Calculated properties

With SCAN+rVV10, we obtain for HgMnF$_{6}$ [C2/m] an average volume per atom of 12 Å³/atom.
With MS2, we obtain for Sn$_{4}$Ge$_{10}$SiC [P1] (remark: doubtful: it includes the strain energy of another functional's geometry) a ΔH$_{f}$ of 0.2 eV/atom.
Calculations on HfNbF$_{6}$ [Fm$\bar{3}$m] (-1% (111) biaxial strain) with r²SCAN yield a DOS near E$_{F}$ (about ±0.2 eV) of 1.347 states/eV per atom, an energy difference ΔE with respect to the unstrained lattice of -0.199 meV atom⁻¹ and a mean in-plane stress σ$_{∥}$ (positive = tensile) of 0.165 GPa.
Calculations on Ga$_{2}$NSb [P3m1] (shear strain of +3% between the [1$\bar{1}$00] and [0001] directions) with HSEsol yield a calculated E$_{g}$ of 0.0 eV.
Calculations on Fe2Sn [P-3m1] with r²SCAN yield a magnetic moment per atom of 1.8 μB/atom.
Calculations on Ga4Al4Te3SeS4 [P3m1] (-4.5% uniaxial strain along [11-20]) with HSE06+D3 (remark: doubtful) yield a m$_{h}$* (harmonic average over directions) of 0.273 m0.
Calculations on In$_{2}$Ga$_{3}$As$_{2}$Sb$_{3}$ [Imm2] with SevenNet-0 (machine-learned potential) yield a lowest optical-branch frequency at the BZ center (negative for an imaginary mode) of 36.40 1/cm.
With LDA, we obtain for MgSn$_{3}$O$_{4}$ [I4mm] (shear strain of +2.4% between the [110] and [001] directions) an electron effective mass of 0.46 m0.
With GGA-PBEsol, we obtain for HfMnPt$_{2}$ [P4/mmm] (remark: without LO-TO splitting) a highest phonon wavenumber at q = 0 (without LO–TO splitting) of 223 1/cm.
With GGA-PBEsol, we obtain for Pb$_{2}$SnMgTe$_{4}$ [C2/m] an average volume per atom of 31 Å³/atom.
Calculations on RbNa$_{2}$TcO$_{4}$ [I$\bar{4}$] with rMS-RPBEl (remark: doubtful: it includes the strain energy of another functional's geometry) yield a ΔH$_{f}$ of -1.4 eV/atom.
With r²SCAN, we obtain for B2 LuZn [Pm$\bar{3}$m] (-1.6% (001) biaxial strain) an average volume per atom of 20 Å³/atom. Experimentally, unstrained LuZn (Pm-3m) has a volume of 21.27 Å³/atom (diffraction).
With HSE06+D3(BJ), we obtain for ZrTaSnS$_{6}$ [Cm] (remark: doubtful: it includes the strain energy of another functional's geometry) a ΔH$_{f}$ of -1.2 eV/atom.
Calculations on In$_{2}$Rh [I4/mcm] with PBEsol+DMFT yield a largest screened d-shell local moment in the paramagnetic phase of 0.053 Bohr magnetons, a largest unscreened (instantaneous) d-shell local moment of 1.144 Bohr magnetons and a mass enhancement m*/m of 1.057.
With MEAM (force field), we obtain for Ti$_{2}$Pt$_{3}$ [Cmcm] a B$_{0}$ of 224 GPa.
With mBEEF, we obtain for MoB [I41/amd] a DOS near E$_{F}$ (about ±0.2 eV) of 0.307 states/eV per atom.
With r²SCAN, we obtain for LaFeO$_{3}$ [Imma] (-1.6% (001) biaxial strain) a largest La–ligand distance in the first coordination shell of 3.278 Å and a strain perpendicular to the (001) plane of 1.008 %.
With HSE12s, we obtain for Au$_{4}$Ag$_{2}$Cd$_{3}$ [C2/m] (-2.4% (010) biaxial strain) a DOS near E$_{F}$ (about ±0.2 eV) of 0.274 states/eV per atom.
With GGA-PBEsol, we obtain for Nb3B4 [Immm] (+1.2% uniaxial strain along [100]) an average volume per atom of 10 Å³/atom. As measured, unstrained Nb3B4 (Immm) has a volume of 10.97 Å³/atom (diffraction).
With HSE, we obtain for Sr$_{2}$SnO$_{4}$ [P4$_{2}$/ncm] (+0.5% uniaxial strain parallel to [001]) a calculated direct gap E$_{g}$,dir of 4.589 eV, a median optical transition energy of 10.89 eV, an energy difference ΔE with respect to the unstrained lattice of 0.152 meV atom⁻¹ and a uniaxial stress (+ tensile, − compressive) of 0.779 GPa. Experiment gives unstrained Sr2SnO4 (Cmce) an optical gap of 4.6 eV (roughly, at an unstated temperature, by optical absorption).
Calculations on PbLaBiZrO6 [R3] with SevenNet-0 (machine-learned potential) yield an average volume per atom of 17 Å³/atom.
Calculations on InRuO$_{3}$ [Pnma] with WC (remark: doubtful: it includes the strain energy of another functional's geometry) yield a ΔH$_{f}$ of -1.2 eV/atom.
With HSE, we obtain for KTlGe$_{2}$H$_{6}$ [Pm] an average volume per atom of 18 Å³/atom.
With LAK, we obtain for VNbO$_{4}$ [Cmmm] a magnetic moment per atom of 0.3 μB/atom.
With B3PW91, we obtain for C10H8 [P21/c] (at 0.5 GPa) a calculated direct gap E$_{g}$,dir of 4.361 eV. When C10H8 (P21/c) at ambient pressure is measured, the optical gap is 3.9 eV (lowest singlet exciton).
With PET-MAD-S 1.6 (machine-learned potential), we obtain for Cs$_{2}$SiF$_{2}$Br$_{2}$Cl$_{2}$ [Fmmm] a ΔH$_{f}$ of -2.2 eV/atom.
With M06-SX, we obtain for Al4C2SSe [I-4] an electron effective mass of 0.30 m0.
With PET-MAD-S 1.6 (machine-learned potential), we obtain for KMg2Zn2Bi3 [R-3m] an average volume per atom of 30 Å³/atom.
Calculations on NaBaTiBiO6 [F-43m] (+1% biaxial strain in the (001) plane, other dimensions held) with HSE (remark: doubtful: two programs disagree under PBEsol) yield a calculated direct gap E$_{g}$,dir of 2.176 eV.
With mBEEF, we obtain for GaAl$_{3}$P$_{3}$As [P3m1] a ΔH$_{f}$ of -0.7 eV/atom.
Calculations on Na2ZnTiTe4 [I-4] with r²SCAN yield an average volume per atom of 35 Å³/atom.
With r²SCAN, we obtain for FeCo3Pt [P21/m] (at 12 GPa) a largest Co–ligand distance in the first coordination shell of 2.781 Å and a relative volume variation of -5.043 %.